Calculated properties

compound	symmetry	system	functional	remark	result	experiment
Cs	P63/mmc	-	RPBE	-	lattice constant a 5.725 Å; lattice constant c 9.318 Å	-
Al6Re	Cmcm	-	PBEsol	-	lattice constant a 7.5871 Å; lattice constant b 6.5779 Å; lattice constant c 8.998 Å	-
halite-type Al0.75Sc0.25N with gallium replacing 33.3% of the host cations	-	zero external stress, random alloy modelled by one Al20Ga16Sc12N48 SQS	r2SCAN	-	lattice constant a 4.231 Å	-
polar orthorhombic (Pca21) ZrO2 with Be on 3.12% of the cation sites and compensating vacancies on 1.56% of the O sites	-	(111) film at 0% biaxial strain, one quasi-random Zr31BeO63 cell	LDA	not checked against measurements	lattice constant a 5.213 Å; lattice constant b 5.032 Å; lattice constant c 5.013 Å	-
rutile TiO2 with 2 Al for Ti and 1 O vacancy in 16 formula units	-	lowest arrangement found, (100) film at +1% biaxial strain, space group P1, the ideal rutile cell's axes	LDA	not checked against measurements; the rutile cell can't hold a distortion that may lower it	lattice constant a 4.480 Å; lattice constant b 4.582 Å; lattice constant c 2.941 Å; volume per formula unit 30.18 Å³; largest deviation of a cell angle from 90° 1.0 degrees	-
rock salt Al0.67Sc0.33N with Gd on 8.33% of the cation sites	-	stress-free, one quasi-random Al28Sc16Gd4N48 cell	LDA	not checked against measurements	lattice constant a 4.273 Å	-
polar Pca2₁ phase of Hf0.5Zr0.5O2 with 3.12 cat.% Mg and compensating vacancies on 1.56% of O sites	-	(001) film, equibiaxial strain +1%, one SQS realization, cell contents Zr16Hf15MgO63	LDA	not checked against measurements	lattice constant a 5.240 Å; lattice constant b 5.046 Å; lattice constant c 4.993 Å	-
Hf0.5Zr0.5O2 in space group Pca2₁ (No. 29)	-	(001) film, equibiaxial strain -1%, one SQS realization, cell contents Hf16Zr16O64	r2SCAN+rVV10	not checked against measurements	lattice constant a 5.198 Å; lattice constant b 4.989 Å; lattice constant c 5.096 Å	-
layered h-AlN (constrained to planar sheets)	-	in-plane cell vectors of the wurtzite phase's (0001) plane scaled by 0% biaxial strain	LDA	not checked against measurements	lattice constant a 3.088 Å; lattice constant c 4.344 Å	-
Se-doped wurtzite Zn0.67Mg0.33O (2.08% anion substitution)	-	zero external stress, random alloy modelled by one Zn32Mg16O47Se SQS	HSE06	not checked against measurements	lattice constant a 3.271 Å; lattice constant c 5.205 Å	-
Ca-Hf co-doped wurtzite GaN with 16.7% Ca and 16.7% Hf on the cation sites	-	(0001) film, equibiaxial strain 0%, one SQS realization, cell contents Ga32Ca8Hf8N48	LDA	not checked against measurements	lattice constant a 3.318 Å; lattice constant c 5.238 Å	-
Lu-doped wurtzite Al0.67Sc0.33N with Lu on 16.7% of cation sites	-	zero external stress, random alloy modelled by one Al24Sc16Lu8N48 SQS	r2SCAN	not checked against measurements	lattice constant a 3.389 Å; lattice constant c 4.995 Å	-
layered hexagonal (held flat) AlN with B on 16.7% of the cation sites, with the dopants filling whole columns along c	-	stress-free, Al40B8N48 cell	r2SCAN	not checked against measurements	lattice constant a 3.143 Å; lattice constant c 4.309 Å	-
SrTiO3 perovskite (1 Ga replacing Ti, 1 H interstitial, 8-f.u. cell)	-	lowest-energy ordering sampled, stress-free Pm structure, pseudocubic axes labeled so that a ≤ b ≤ c	r2SCAN+rVV10	not checked against measurements; its symmetry isn't settled	lattice constant a 3.880 Å; lattice constant b 3.917 Å; lattice constant c 3.917 Å; volume per formula unit 59.54 Å³; mean bond angle at the anions that join octahedra 171.6 degrees	-
Li-Ta co-doped wurtzite AlN with 4.17% Li and 4.17% Ta on the cation sites	-	zero external stress, random alloy modelled by one Al44Li2Ta2N48 SQS	PBEsol	not checked against measurements	lattice constant a 3.138 Å; lattice constant c 4.982 Å	-
layered hexagonal AlN alloyed with Sc (20.8% of the cation sublattice), flat layers imposed	-	zero external stress, random alloy modelled by one Al38Sc10N48 SQS	PBEsol	-	lattice constant a 3.383 Å; lattice constant c 4.230 Å	-
wurtzite Al0.83Sc0.17N with La on 12.5% of the cation sites	-	stress-free, one quasi-random Al34Sc8La6N48 cell	LDA	not checked against measurements	lattice constant a 3.274 Å; lattice constant c 5.073 Å	-
layered hexagonal AlN alloyed with Nd (16.7% of the cation sublattice), flat layers imposed	-	zero external stress, random alloy modelled by one Al40Nd8N48 SQS	LDA	not checked against measurements	lattice constant a 3.414 Å; lattice constant c 4.391 Å	-
8-formula-unit anatase TiO2 cell containing 2 La_Ti and 2 Cl_O	-	lowest-energy config. found, stress = 0, SG P-1, ideal anatase axes, a ≤ b	r2SCAN+rVV10	not checked against measurements; the anatase cell is probably only metastable; the anatase cell is partly reconstructed	lattice constant a 3.893 Å; lattice constant b 3.936 Å; lattice constant c 11.119 Å; volume per formula unit 41.47 Å³; largest deviation of a cell angle from 90° 11.6 degrees	-
Al2Y	Fd-3m	-	r2SCAN	-	lattice constant a 7.8549 Å	a = 7.843 Å (Cu2Mg type)
perovskite LaAlO3	-	(110) film at 0% biaxial strain, space group C2/c, pseudocubic axes a ≤ b	LDA	not checked against measurements; its symmetry isn't settled	lattice constant a 3.746 Å; lattice constant b 3.746 Å; lattice constant c 3.748 Å; volume per formula unit 52.60 Å³; mean bond angle at the anions that join octahedra 169.5 degrees; largest deviation of a cell angle from 90° 0.2 degrees	-
Mg2Au	Pnma	axes b < a < c	r2SCAN	-	lattice constant a 6.037 Å; lattice constant b 4.473 Å; lattice constant c 8.409 Å	a = 6.114, b = 4.52, c = 8.256 Å (diffraction, on the paper's own axes)
polar Pca2₁ phase of ZrO2 with 12.5 cat.% Al and compensating vacancies on 3.12% of O sites	-	zero external stress, random alloy modelled by one Zr28Al4O62 SQS	r2SCAN	not checked against measurements; the polar phase is strongly distorted	lattice constant a 5.267 Å; lattice constant b 5.037 Å; lattice constant c 5.073 Å	-
polar Pca2₁ phase of Hf0.5Zr0.5O2 with 12.5 cat.% Sb and compensating vacancies on 3.12% of O sites	-	zero external stress, random alloy modelled by one Hf14Zr14Sb4O62 SQS	LDA	not checked against measurements	lattice constant a 5.257 Å; lattice constant b 5.030 Å; lattice constant c 5.046 Å	-
θ-CuGa2	P4/mmm	-	RPBE	-	lattice constant a 2.8938 Å; lattice constant c 5.9133 Å	a = 2.83, c = 5.84 Å (tetragonal, cell with 3 atoms)
halite-type Al0.67Sc0.33N with boron replacing 12.5% of the host cations	-	zero external stress, random alloy modelled by one Al26Sc16B6N48 SQS	PBEsol	not checked against measurements	lattice constant a 4.224 Å	-
planar-constrained layered hexagonal phase of Al0.67Sc0.33N with 2.08% of the cations replaced by Be and 2.08% of the anions by O	-	zero external stress, random alloy modelled by one Al31Sc16BeN47O SQS	LDA	not checked against measurements	lattice constant a 3.400 Å; lattice constant c 4.235 Å	-
halite-type AlN with scandium replacing 4.17% of the host cations	-	zero external stress, random alloy modelled by one Al46Sc2N48 SQS	LDA	-	lattice constant a 4.033 Å	-
Zn-Si co-doped wurtzite Al0.75Sc0.25N with 2.08% Zn and 2.08% Si on the cation sites	-	zero external stress, random alloy modelled by one Al34Sc12SiZnN48 SQS	r2SCAN	not checked against measurements	lattice constant a 3.219 Å; lattice constant c 5.025 Å	-
ZrO2 (polar orthorhombic, No. 29) doped with La and Nb on 6.25% and 6.25% of the cation sites respectively	-	(001) film, equibiaxial strain +2%, one SQS realization, cell contents Zr28La2Nb2O64	LDA	not checked against measurements	lattice constant a 5.335 Å; lattice constant b 5.153 Å; lattice constant c 4.996 Å	-
In-doped wurtzite GaN with In on 8.33% of cation sites	-	(0001) film, equibiaxial strain 0%, one SQS realization, cell contents Ga44In4N48	PBEsol	not checked against measurements	lattice constant a 3.212 Å; lattice constant c 5.229 Å	-
As-doped wurtzite Al0.75Sc0.25N (8.33% anion substitution)	-	zero external stress, random alloy modelled by one Al36Sc12N44As4 SQS	LDA	not checked against measurements	lattice constant a 3.279 Å; lattice constant c 4.993 Å	-